Calculated properties

At the HSE06 level, β-BaCu2S2 shows a calculated direct band gap of 1.44 eV. Measurements on BaCu2S2 (α, Pnma) find a band gap of 2.3 eV.
At the HSE06 level, lutetium oxyhydroxide [P21/m] shows a calculated direct band gap of 5.58 eV and a calculated density of 8.25 g/cm³.
According to HSE06, SrHgSiS4 [I-4] has a calculated direct band gap of 3.05 eV.
According to r2SCAN+D3, yttrium oxyiodide [P4/nmm] has a calculated direct band gap of 4.24 eV.
At the HSE06 level, mercury(I) oxide [C2/c] shows a calculated direct band gap of 1.75 eV.
According to r2SCAN+rVV10, Sb2AsSe2 [C2/m] has a calculated direct band gap of 0.31 eV.
At the HSE06 level, Cs1 I3 Yb1 [Pnma] shows a calculated direct band gap of 3.43 eV.
According to HSE06, monoclinic germanium arsenide has a calculated direct band gap of 0.95 eV. In experiments on it, the band gap is 0.8 eV (monoclinic layered, single crystal, 77 K, scanning tunnelling spectroscopy).
At the r2SCAN+U level, FeScF6 [R-3] shows a calculated direct band gap of 4.24 eV.
According to HSE06, In1 Sn1 Te1 [R-3m] has a calculated direct band gap of 0.33 eV.
According to HSE06, CaMg2Cu3As3 [R3m] has a calculated direct band gap of 0.49 eV, a calculated density of 4.96 g/cm³ and a signed distance to the hull of all other phases (positive above) of 70 meV per atom.
According to HSE06, Cd1 Na2 O2 [C2/c] has a calculated direct band gap of 2.37 eV.
According to HSE06, Mg2PoTe [Pna21] has a calculated direct band gap of 2.58 eV.
At the HSE06 level, Mg4 N4 Si1 [P-43m] shows a calculated direct band gap of 3.03 eV.
At the r2SCANh level, Na1 P1 Zn1 [P4/nmm] shows a calculated direct band gap of 1.75 eV, a calculated density of 3.55 g/cm³ and a signed distance to the hull of all other phases (positive above) of 16 meV per atom.
At the r2SCANh level, manganese antimonate [P42/mnm] shows a calculated direct band gap of 0.68 eV and a calculated density of 6.29 g/cm³. Measurements on MnSb2O6 (P321) find a band gap of 1.78 eV (nanostructure, photoacoustic spectroscopy).